Be1 Se1 Te1 Zn1 in Pmm2, orthorhombic, biaxial ε_∥ = +3.6%, (100) plane by PBE+D3(BJ) (remark: doubtful) => static dielectric constant 14.7
WMoS2Se2 in Cm, +3.6% uniaxial strain along [001], other dimensions held by mBJ => hole mass (harmonic mean over directions) 0.709 m_e
ordered Si0.5Ge0.5 in P3m1, trigonal, biaxial ε_∥ = +1%, (10-10) plane by r²SCAN => mean electron effective mass 0.29 m_e
rock-salt WN by LDA => volume 9.8 Å³/atom; vs expt.: WN (P-6m2): volume 10.23 Å³/atom (diffraction)
Ag1 Al5 Cu4 in C2/m, monoclinic by PET-OMat-S (machine-learned potential) => formation energy -0.17 eV/atom
Al1 As1 Ga1 Sb1 in R3m, rhombohedral by LDA (remark: doubtful: it includes the strain energy of another functional's geometry) => formation energy -0.24 eV/atom
Ga1 O3 Sc1 in R3c, rhombohedral by LDA => computed smallest direct gap 3.555 eV
S1 Sn3 Te2 in I4/mmm, tetragonal by LDA => computed band gap 0.00 eV
Cu2InAlO4 in P-3m1, +1.6% biaxial strain in the (0001) plane by GGA-PBEsol (remark: doubtful) => hole mass (harmonic mean over directions) 2.946 m_e
Al1 Ga2 In1 O6 in R3, rhombohedral, constrained to the ScInGa2O6 lattice by optB88-vdW => computed band gap 2.15 eV
Ga3ScAl2N6 in P31m, -0.5% biaxial strain in the (0001) plane by SCAN => computed smallest direct gap 3.281 eV
Li in Im-3m by GGA-PBE => lattice constant a 3.439 Å, density 0.567 g/cm³, mean distance to the nearest neighbour 2.978 Å; vs expt.: a = 3.509 Å (bcc, 293 K), density 0.53 g/cm³ (bcc, 293 K)